First-principles data

Within revTPSS, Ta2P [P-62m, No. 189] is found to have a computed band gap of 0.0 eV.
Within HSE06, ordered ZnGa1.5Al0.5O4 [R-3m, No. 166] is found to have a computed band gap of 4.7 eV.
Within HSE06, ordered PbS0.6Se0.4 [Immm, No. 71] (remark: doubtful) is found to have a mean electron effective mass of 0.15 electron masses.
AgAuInAlS2Se2 [C2] was studied in r2SCAN, where its computed band gap equals 1.2 eV.
Within PBEsol, HfTiN [P3m1, No. 156] is found to have a lowest optical phonon at the zone centre (negative if imaginary) of 164.3 cm⁻¹.
InGa3P2Sb2 [R3m] was studied in vdW-DF2, where its volume equals 29 Å³ per atom.
Within PET-OMAD-S (machine-learned potential), AgAl3As2Se2 [P-4m2, No. 115] is found to have an elastic constant C44 of 33.18 GPa, a Poisson's ratio (Hill average) of 0.314, a longitudinal speed of sound in a polycrystal of 4.766 km/s, a transverse speed of sound in a polycrystal of 2.483 km/s and an elastic Debye temperature of 288.8 K.
AlNb2B6 [P6/mmm, No. 191] was studied in PBEsol, where its volume equals 9 Å³ per atom.
Within r²SCAN+D3(BJ), Cd2Ga2O5 [R3m, No. 160] is found to have a volume of 12 Å³ per atom.
Within MACE-MPA-0 (machine-learned potential), RbInSe [Cmcm, No. 63] (+1% strain applied along the [010] axis) (remark: without LO-TO splitting) is found to have a highest zone-center phonon frequency of 162 cm⁻¹.
Within r2SCAN, V5Au [Cmmm, No. 65] is found to have a lowest optical phonon at the zone centre (negative if imaginary) of 118.6 cm⁻¹.
Within r2SCAN, Ti2Pt2PbSi [P-4m2] is found to have a density of 10.64 g/cm³, a mean distance to the nearest neighbour of 2.605 Å, a lattice constant a of 4.281 Å, a lattice constant c of 6.139 Å and a mean distance from the Pb site to its 4 nearest neighbours of 2.733 Å.
Fr2TlGaCl6 [Fm-3m, No. 225] (in the unit cell of Fr2TlInCl6) was studied in HSE06 (remark: without LO-TO splitting), where its highest zone-center phonon frequency equals 269 cm⁻¹.
In the lab, AlAs (F-43m) shows a volume of 22.67 Å³/atom (diffraction). Within AFQMC, zinc-blende AlAs [F-43m] is found to have a volume of 23 Å³ per atom.
KNaBa2Br6 [R3] was studied in optPBE-vdW, where its volume equals 40 Å³ per atom.
Nb2PdSi2 [Immm, No. 71] (-1.5% strain applied along the [100] axis) was studied in HSE12s, where its computed band gap equals 0.0 eV.
Within r2SCAN, ZnCu3O4 [Pmm2, No. 25] (remark: doubtful: it includes the strain energy of another functional's geometry) is found to have a formation energy of -0.8 eV per atom.
Within LAK, ordered Pb2MgS1.5Se1.5 [C2/m, No. 12] (remark: doubtful: it includes the strain energy of another functional's geometry) is found to have a formation energy of -0.9 eV per atom.
Within rVV10, ordered Bi2Te1.5S1.5 [Pmn2_1, No. 31] (strained +2.25% in shear between [010] and [100]) is found to have a lowest optical phonon at the zone centre (negative if imaginary) of 11.12 cm⁻¹.
Within r2SCAN, RuPtNiSi3 [R3m, No. 160] is found to have a density of 8.263 g/cm³, a mean distance to the nearest neighbour of 2.329 Å, a lattice constant a of 3.610 Å, a lattice constant c of 23.45 Å and a mean distance from the Ru site to its 8 nearest neighbours of 2.605 Å.
In the lab, unstrained TeO3 (R-3c) shows a volume of 11.35 Å³/atom (diffraction). Within PBEsol, beta-TeO3 (under biaxial strain of -1.2% in the (0001) plane) is found to have a volume of 12 Å³ per atom.
Y2C3N6 [C2/m] (-1.2% biaxial strain in the (001) plane) was studied in r2SCAN, where its longest distance from N to its first shell of neighbours equals 1.240 Å and its strain normal to the (001) plane equals 0.434 %.
Nb9FeRu2 [C2/m, No. 12] was studied in r2SCAN, where its longitudinal speed of sound in a polycrystal equals 5.864 km/s, its transverse speed of sound in a polycrystal equals 2.959 km/s and its elastic Debye temperature equals 388.2 K.
NbSe2 [P6_3/mmc, No. 194] was studied in HSE06, where its density of states within about 0.2 eV of the Fermi level equals 0.540 states/eV per atom.